Calculated properties

According to DFT (r2SCAN), monoclinic Al$_{2}$In$_{2}$Sr$_{3}$ in C2/m has a 5s-projected electron count per In site in the occupied bands of 1.4, a mean energy of the filled indium 5s states measured from the Fermi level of -5.18 eV, a 5p-projected electron count per In site in the occupied bands of 2.7, a mean energy of the filled indium 5p states measured from the Fermi level of -1.29 eV, a 3p-projected electron count per Al site in the occupied bands of 2.7 and a mean energy of the filled aluminum 3p states measured from the Fermi level of -1.92 eV. According to DFT (r2SCAN), Cs2SnTe3O12 in R-3m has a ΔE(VB1–VB2) of 0.00 eV. At the r²SCAN shifted to the HSE06 gap level, monoclinic UCdBa$_{2}$O$_{6}$ in C2/m shows a n$_{∞}$ of 2.01, a high-frequency dielectric constant of 4.06, an index of refraction at 589 nm of 2.06, a long-wavelength refractive-index anisotropy of 0.021, a birefringence value (Δn) at λ = 589 nm of 0.023 and a ν$_{d}$ of 33. At the DFT (r2SCAN) level, monoclinic In$_{2}$PbK$_{2}$O$_{6}$ in C2/m shows a hole effective mass along the b axis of 2.0 m0, an effective mass of holes at 3° to the a-axis of 5.2 m0 and a hole effective mass at 3° from the normal to the ab plane of 27 m0. At the r²SCAN+rVV10 level, triclinic C$_{26}$H$_{48}$Cl$_{2}$P$_{2}$Pd in P1 shows a bulk modulus of 12 GPa. At the DFT (r2SCAN) level, orthorhombic TiSi$_{2}$ in Pnma shows an E$_{f}$ of -0.5 eV/atom. Measurements on TiSi2 (Fddd) find a formation enthalpy of -171 kJ/mol, or -0.591 eV/atom (solute-solvent drop calorimetry). At the r²SCAN+U level, Li4Fe2WTeO12 in P1 shows an E$_{f}$ of -1.8 eV/atom. According to DFT (r2SCAN), Ho2Ge2O7 in P41212 has a mean Bader basin volume V$_{Bader}$ of Ho of 12.9 Å^3, a mean Bader basin volume V$_{Bader}$ of Ge of 7.9 Å^3 and a mean Bader basin volume V$_{Bader}$ of O of 14.3 Å^3. At the DFT (r2SCAN) level, Ca2Mg3Ga2 in C2/m shows an atomic volume of 24 Å3/atom. At the DFT (r2SCAN) level, monoclinic Pu$_{4}$Sb$_{2}$AsN$_{2}$ in C2/m shows a 5p-projected electron count per Sb site in the occupied bands of 3.3, a mean energy of the filled antimony 5p states measured from the Fermi level of -1.71 eV, a 4s-projected electron count per As site in the occupied bands of 1.3, a mean energy of the filled arsenic 4s states measured from the Fermi level of -10.40 eV, a 4p-projected electron count per As site in the occupied bands of 3.4 and a mean energy of the filled arsenic 4p states measured from the Fermi level of -2.36 eV. According to DFT (r2SCAN), monoclinic LaCaN$_{4}$ in C2 has a 5d-projected electron count per La site in the occupied bands of 1.8, a mean energy of the filled lanthanum 5d states measured from the Fermi level of -3.87 eV, a 4f-projected electron count per La site in the occupied bands of 0.3, a mean energy of the filled lanthanum 4f states measured from the Fermi level of -2.17 eV, a 2p-projected electron count per N site in the occupied bands of 3.6 and a mean energy of the filled nitrogen 2p states measured from the Fermi level of -5.83 eV. According to DFT (r2SCAN), CdSiTeO6 in P-31c has a ΔE(VB1–VB2) of 0.00 eV. According to r²SCAN+U, CaLa2VO6 in R-3 has an electron effective mass m* of 7.00 m0. At the DFT (r2SCAN) level, rhombohedral LaOF shows an O quadrupolar coupling magnitude of 0.212 MHz, a highest NQR transition frequency for O of 0.064 MHz, an electric field gradient (EFG) V$_{zz}$ at fluorine nuclei of 0.69 ×10²¹ V/m² and a η of the EFG at F of 0.00. According to r²SCAN+rVV10, orthorhombic RhCa$_{3}$ in Cmcm has a worst-axis ρ$_{0λ}$ of 23.4 ×10⁻¹⁶ Ω m². At the DFT (r2SCAN) level, hexagonal Ga$_{3}$CoNb$_{2}$ in P6$_{3}$/mmc shows a mean net atomic charge of Nb from Bader analysis of 0.75 e, a mean net atomic charge of Co from Bader analysis of -0.55 e and a mean net atomic charge of Ga from Bader analysis of -0.32 e. According to r²SCAN shifted to the HSE06 gap, monoclinic Er$_{2}$NdLi$_{3}$Se$_{6}$ in C2/m has a n$_{∞}$ of 2.47, a high-frequency dielectric constant of 6.11, an index of refraction at 589 nm of 2.65, a long-wavelength refractive-index anisotropy of 0.112, a birefringence value (Δn) at λ = 589 nm of 0.153 and a photon energy at which the direct absorption coefficient reaches 1 μm⁻¹ of 3.42 eV. According to DFT (r2SCAN), Ga2O3 in R3m has an electron effective mass m* of 0.25 m0. Experimentally, Ga2O3 (β, C2/m) has an electron mass of 0.28 m_e (single crystal, approximate). At the DFT (r2SCAN) level, LaAl2 in P6/mmm shows an Al quadrupolar coupling magnitude of 2.66 MHz and a highest NQR transition frequency for Al of 0.797 MHz. According to DFT (r2SCAN), monoclinic Mn$_{3}$CrGe in Cm has an atomic volume of 14 Å3/atom. According to DFT (r2SCAN), rhombohedral RhNi$_{3}$La$_{2}$ in R$\bar{3}$m (remark: metallic, and in good metals electrons carry most of the heat) has a bulk/shear modulus ratio of 4.01, a longitudinal wave velocity of 4.16 km s⁻¹, a shear sound velocity of 1.80 km s⁻¹, a Debye velocity of 2.03 km s⁻¹, a Debye characteristic temperature of 236 K and a κ$_{ph}$,min of 0.66 W/m-K. At the DFT (r2SCAN) level, NiPtIn4 in P4/mmm shows a mean Bader basin volume V$_{Bader}$ of Ni of 16.6 Å^3, a mean Bader basin volume V$_{Bader}$ of Pt of 25.3 Å^3 and a mean Bader basin volume V$_{Bader}$ of In of 20.6 Å^3. At the r²SCAN+rVV10 level, triclinic C$_{15}$H$_{13}$Cl$_{2}$N$_{3}$O$_{5}$Pt in P$\bar{1}$ shows an energy above the hull (EAH) of 422 meV atom⁻¹, an atomisation energy per atom of 4.85 eV/atom, a density of 2.37 g cm⁻³ and a SOC-corrected formation energy of -0.149 eV/atom. According to DFT (r2SCAN), tetragonal Eu$_{5}$Ge$_{3}$ in I4/mcm has a N_5d(E$_{F}$) of Eu in states/(eV·Eu atom) of 0.30, a N_4f(E$_{F}$) of Eu in states/(eV·Eu atom) of 0.97, a N_4s(E$_{F}$) of Ge in states/(eV·Ge atom) of 0.007 and a N_4p(E$_{F}$) of Ge in states/(eV·Ge atom) of 0.38.